Computed values

Calculations on zinc-blende GaP (F-43m) (+1.5% biaxial strain in the (001) plane) with DFT (PBE) yield a harmonic average of the effective mass of holes over crystal directions of 0.202 m_e. As measured, unstrained GaP (cubic, F-43m) has a hole mass of 0.6 m_e. With GLLB-SC, we obtain for akimotoite (MgSiO3) (R-3) a harmonic average of the effective mass of holes over crystal directions of 2.590 m_e. Calculations on alpha-Li<sub>2</sub>O ((001)-plane biaxial strain: +2%, cell clamped out of plane) with DFT (PBEsol) yield a harmonic average of the effective mass of holes over crystal directions of 1.314 m_e, an E<sub>strain</sub> of 4.440 meV atom⁻¹ and a ⟨σ<sub>∥</sub>⟩ (tension positive) of 4.302 GPa. With optB86b-vdW, we obtain for Ga<sub>2</sub>AlN<sub>3</sub> (I-4m2, tetragonal) (fixed In<sub>2</sub>AlN<sub>3</sub> cell) a harmonic average of the effective mass of holes over crystal directions of 0.262 m_e. Calculations on Sr<sub>2</sub>ZnN<sub>2</sub> (I4/mmm, tetragonal) with DFT (PBE) (remark: doubtful) yield a harmonic average of the effective mass of holes over crystal directions of 0.783 m_e. Calculations on MgZnTe2 (P-4m2) with PBE+D3 yield a harmonic average of the effective mass of holes over crystal directions of 0.271 m_e. With DFT (PBEsol), we obtain for 2H delafossite CuGaO<sub>2</sub> (remark: doubtful) a harmonic average of the effective mass of holes over crystal directions of 3.455 m_e. With DFT (PBE), we obtain for InBr (Cmcm, orthorhombic) (fixed InI cell) a harmonic average of the effective mass of holes over crystal directions of 0.491 m_e. Calculations on delafossite CuAlO<sub>2</sub> (R-3m, rhombohedral) ([11-20] axis strained uniaxially by +0.75%) with DFT (PBEsol) (remark: doubtful) yield a harmonic average of the effective mass of holes over crystal directions of 2.053 m_e. Experiment gives unstrained CuAlO2 (delafossite 3R, R-3m) a hole mass of 0.6 m_e (single crystal, in the basal plane, 300 K, ARPES). With DFT (PBEsol), we obtain for diamond (C) (+1.6% (001) biaxial strain) a harmonic average of the effective mass of holes over crystal directions of 0.323 m_e, an E<sub>strain</sub> of 8.327 meV atom⁻¹ and a ⟨σ<sub>∥</sub>⟩ (tension positive) of 17.80 GPa. When C (diamond, Fd-3m) is measured, the hole mass is 1.1 m_e (single crystal, effective mass from Hall data, natural p-type, Hall measurements). Calculations on CaZn<sub>2</sub>P<sub>2</sub> (P-3m1, trigonal) with revTPSS yield a harmonic average of the effective mass of holes over crystal directions of 0.227 m_e. Calculations on ScInN2 (P3m1) with DFT (PBEsol) (remark: doubtful) yield a harmonic average of the effective mass of holes over crystal directions of 0.590 m_e. With r2SCAN+D3(BJ), we obtain for K<sub>3</sub>P (Fm-3m, cubic) (remark: doubtful) a harmonic average of the effective mass of holes over crystal directions of 1.305 m_e. Calculations on InAlN<sub>2</sub> (R3m, rhombohedral) (+3% (0001) biaxial strain) with revPBE+D3(BJ) yield a harmonic average of the effective mass of holes over crystal directions of 0.344 m_e. Calculations on InI (Cmcm) (at 2 GPa) with DFT-LDA yield a harmonic average of the effective mass of holes over crystal directions of 0.112 m_e. With DFT-LDA, we obtain for cristobalite-type BAsO<sub>4</sub> (under 10 GPa pressure) a harmonic average of the effective mass of holes over crystal directions of 2.524 m_e.